MgPtIn (I4mm, No. 107), (1 0 0) surface, thickness t = 8.7 Å
functional: r2SCAN
electron work function: 3.89 eV

Ru6ZnSi5 (C2/m, No. 12), neutral silicon vacancy defect (site 2 of 3), 24-atom supercell
functional: BEEF-vdW
near-Fermi-level density of states (DOS, window half-width ≈ 0.4 eV): 0.594 states/eV per atom

Ga3Al2As3PSb (C2)
functional: r2SCAN
conduction-band effective mass: 0.11 m_e

SrB2PtO6 (R-3, No. 148), substitutional germanium impurity at the boron site, with 12.5% germanium
functional: r²SCAN+D3(BJ)
net spin magnetic moment per cell: 1 Bohr magnetons
highest spin moment of any atom: 0.628 Bohr magnetons

Fe2Co2Al7 (C2/m, No. 12)
functional: HSE06
net magnetization: 0.56 Bohr magnetons per atom

Ca2Cu2Sn (C2/c, No. 15), (1 0 0) surface, thickness t = 14.1 Å
functional: HSE06
near-Fermi-level density of states (DOS, window half-width ≈ 0.2 eV): 0.355 states/eV per atom

ordered Sn0.0625Ge0.6875Si0.25 (P1, No. 1), neutral germanium vacancy defect (site 11 of 11), 32-atom supercell
functional: PBEsol
mean outward NN displacement Δr around the defect: -0.215 Å
maximum host-atom displacement Δr_max: 0.553 Å

Al3PSb2 (P3m1), Si substituting for P (site 2 of 2), 1 in 8
functional: PET-OMat-S (machine-learned potential)
ΔE_sub: 1.38 eV

Co (P6/mmm), (0001) surface, 11.2 Å film
functional: HSE06
calculated Eg: 0.00 eV
lab value: bulk Co (P63/mmc): band gap 0 eV (a metal, no gap)

Ti2NbSi6 (C222, No. 21), (0 0 1) surface, thickness t = 6.6 Å
functional: HSE06
calculated Eg: 0.00 eV

Ba2Pt4NiGe3 (P-4m2, No. 115), neutral germanium vacancy defect (5-fold site), 30-atom supercell
functional: PBEsol
near-Fermi-level density of states (DOS, window half-width ≈ 0.4 eV): 0.729 states/eV per atom

SbSeCl, substitutional sulfur impurity at the selenium site in a sheet, site fraction 1/10
functional: r2SCAN
remark: doubtful: it includes the strain energy of another functional's geometry
ΔE_sub: -0.04 eV

Y3ZnGa2 (P-3m1, No. 164)
functional: r2SCAN
cell volume per atom: 22.6 Å³/atom

Ca3Sb2P (P63)
functional: PET-OMat-S (machine-learned potential)
compression modulus: 41 GPa

LaIrRhAs2 (P4/nmm, No. 129), (1 0 0) surface, thickness t = 4.3 Å
functional: PBEsol
electron work function: 3.78 eV

GeSi5 (R3), neutral Ge vacancy (site 1 of 2), 48-atom cell, Si-rich
functional: PBEsol
remark: doubtful
formation energy: 3.33 eV

Zr6PdSe2 (P-62m, No. 189), (10-10) surface, thickness t = 12.9 Å
functional: PBEsol
calculated Eg: 0.00 eV

Na2ZnPH (P21/m, No. 11)
functional: PET-MAD-S 1.6 (machine-learned potential)
compression modulus: 35 GPa

NbIr3 (Pm-3m), Mg substituting for Ir, 8.33% Mg
functional: LDA
near-Fermi-level density of states (DOS, window half-width ≈ 0.4 eV): 0.470 states/eV per atom

Sc3RuCoGa4 (P3), neutral Sc vacancy, 27-atom cell, from the pure elements
functional: optB88-vdW
remark: doubtful: it includes the strain energy of another functional's geometry
formation energy: 2.97 eV

Ir2CuO6 (P42/mnm, No. 136)
functional: LDA
near-Fermi-level density of states (DOS, window half-width ≈ 0.4 eV): 0.668 states/eV per atom

AgCu6 (R-3, No. 148)
functional: EAM (force field)
Hill shear modulus: 41.73 GPa
modulus of elasticity (Hill average): 114.0 GPa
single-crystal elastic constant C11: 218.7 GPa
single-crystal elastic constant C12: 114.1 GPa
single-crystal elastic constant C13: 94.39 GPa
single-crystal elastic constant C33: 232.8 GPa

Cd4AsSe2I (I-42m, No. 121), (1 0 0) surface, thickness t = 12.4 Å
functional: HSE06
specific surface energy: 0.35 J m-2

AgCu5Zn4 (P4/mmm, No. 123), (1 0 1) surface, thickness t = 5.7 Å
functional: LDA
remark: doubtful: it includes the strain energy of another functional's geometry
specific surface energy: 1.71 J m-2

SrMgIrO6 (P312, No. 149), neutral oxygen vacancy defect, 27-atom supercell
functional: PBEsol
near-Fermi-level density of states (DOS, window half-width ≈ 0.4 eV): 0.626 states/eV per atom

Co11Si5 (Pm-3m, No. 221)
functional: PBEsol
E_form: -0.38 eV per atom

MoNi5 (F-43m, No. 216)
functional: optB88-vdW
near-Fermi-level density of states (DOS, window half-width ≈ 0.4 eV): 0.985 states/eV per atom

Li2ZnGeS4 (Pc), Bi substituting for Ge, 1 in 4
functional: r²SCAN+D3(BJ)-ATM
ΔE_sub: 1.87 eV

PdCu2 (I4/mmm, No. 139)
functional: r2SCAN
near-Fermi-level density of states (DOS, window half-width ≈ 0.2 eV): 0.263 states/eV per atom
mean magnitude of the group velocity on the Fermi surface: 8.932 10⁵ m/s

NaAuSe2 (P21/c, No. 14), (1 0 0) surface, thickness t = 13.6 Å
functional: HSE12s+SOC
E_vac − E_CBM: 4.27 eV

ordered Ge0.25Si0.75 (P31m, No. 157), substitutional phosphorus impurity at the germanium site (site 2 of 2), with 16.7% phosphorus
functional: HSE06
calculated widest DOS gap near the Fermi level EF: 0.793 eV
calculated HOMO-LUMO gap: 0.000 eV

Sc7Hf2 (P-31m, No. 162), neutral scandium vacancy defect (next to 6 Hf and 6 Sc), 27-atom supercell
functional: HSE06
near-Fermi-level density of states (DOS, window half-width ≈ 0.4 eV): 1.159 states/eV per atom